DFT results

Compound & Space group & System & observed & Method & Remark & Result \\
\hline
MgZnSiO$_{4}$ & Imma & neutral Vac$_{O}$ defect (next to 1 Mg, 2 Si and 1 Zn), 28-atom simulation cell & - & rVV10 & - & calculated largest gap near E$_{F}$ 2.127 eV; calculated occupied-unoccupied gap 2.127 eV \\
(010) Li$_{2}$SbNbO$_{6}$ surface & Amm2 & film 10.0 angstroms in thickness & - & DFT (PBEsol) & - & electron affinity (EA) 6.19 eV \\
NaAlSi & Cmme & Sn$_{Si}$ defect, doped at 1 in 8, biaxially strained by -1% in the (110) plane & - & rSCAN & doubtful: it includes the strain energy of another functional's geometry & substitution energy E$_{sub}$ 0.18 eV \\
SnMgO$_{2}$ & Aem2 & - & - & rev-vdW-DF2 & - & volume 13.3 Å^3/atom \\
niobium tungsten rhenium sulfide NbW2ReS8 & Pmm2 & - & - & r²SCAN+D3(BJ) & - & lattice constant a 3.236 angstrom; b 11.99 angstrom; cell length c 5.554 angstrom; volumetric mass density 6.960 g/cm^3; mean distance to the closest neighbouring atom 2.401 angstrom; mean W–neighbor distance (6 nearest neighbors) 2.411 angstrom \\
3R-tungsten(IV) sulfide & R3m & 2D form, 2-layer & WS2 (R3m): ionisation energy = 5.74 eV (film, 1 layer) & DFT (PBE) & doubtful & E$_{vac}$ − E$_{VBM}$ 5.19 eV \\
Cu2Sb & P4/nmm & (100) surface, 10.1 Å film & - & r2SCAN meta-GGA & doubtful: it includes the strain energy of another functional's geometry & specific surface energy 0.86 J m⁻² \\
Cu & Fm-3m & (111) surface, 4.1 Å film & work function = 4.86 eV (single crystal, (111) face, photoelectric) & RPBE & - & work function φ 4.52 eV \\